{"formula": "BiF₆NO₂", "sg": "Cmmm", "case": "at 6 GPa", "xc": "PBEsol+D3(BJ)", "remark": "without LO-TO splitting", "highest optical phonon frequency at Γ [cm^-1]": 2353}
{"formula": "AlGa₅N₆", "sg": "C222", "xc": "r²SCAN", "remark": "without LO-TO splitting", "highest optical phonon frequency at Γ [cm^-1]": 739}
{"formula": "Br₆CdGeLi₂", "sg": "R3", "xc": "PBEsol", "remark": "without LO-TO splitting", "highest optical phonon frequency at Γ [cm^-1]": 252}
{"formula": "I₆MnNa₂Sn", "sg": "R3", "xc": "MACE-MPA-0 (machine-learned potential)", "remark": "without LO-TO splitting", "highest optical phonon frequency at Γ [cm^-1]": 136}
{"formula": "AcK₂LaSe₄", "sg": "P2/m", "xc": "MACE-MPA-0 (machine-learned potential)", "remark": "without LO-TO splitting", "highest optical phonon frequency at Γ [cm^-1]": 152}
{"formula": "Au₄HfMn", "sg": "C2/m", "case": "+4.5% shear strain between [010] and [100]", "xc": "r²SCAN", "remark": "without LO-TO splitting", "highest optical phonon frequency at Γ [cm^-1]": 191}
{"formula": "CdZn3S3Te", "sg": "Cm", "case": "+3% uniaxial strain along [100]", "xc": "HSE06", "remark": "without LO-TO splitting", "highest optical phonon frequency at Γ [cm^-1]": 296}
{"formula": "3R-S₂W", "sg": "R3m", "case": "+4.5% biaxial strain in the (0001) plane", "observed": "S2W (P63/mmc): highest zone-centre phonon 438 cm⁻¹ (at 300 K, by infrared reflectance, on a pressed pellet)", "xc": "r²SCAN+D3(BJ)", "remark": "without LO-TO splitting", "highest optical phonon frequency at Γ [cm^-1]": 422}
{"formula": "F₂O₆P₂Ti", "sg": "P-3m1", "case": "+0.75% biaxial strain in the (0001) plane", "xc": "rVV10", "remark": "without LO-TO splitting", "highest optical phonon frequency at Γ [cm^-1]": 1096}
{"formula": "Cu₂SbSn", "sg": "R-3m", "case": "on the lattice of Au2SnSb", "xc": "r²SCAN", "remark": "without LO-TO splitting", "highest optical phonon frequency at Γ [cm^-1]": 101}
{"formula": "Cu₂GaInS₄", "sg": "I-4", "case": "on the lattice of Cu2InGaSe4", "xc": "r²SCAN", "remark": "without LO-TO splitting", "highest optical phonon frequency at Γ [cm^-1]": 384}
{"formula": "NiAuIn", "sg": "Imma", "case": "+3% uniaxial strain along [010], other dimensions held", "xc": "r²SCAN", "remark": "without LO-TO splitting", "highest optical phonon frequency at Γ [cm^-1]": 231}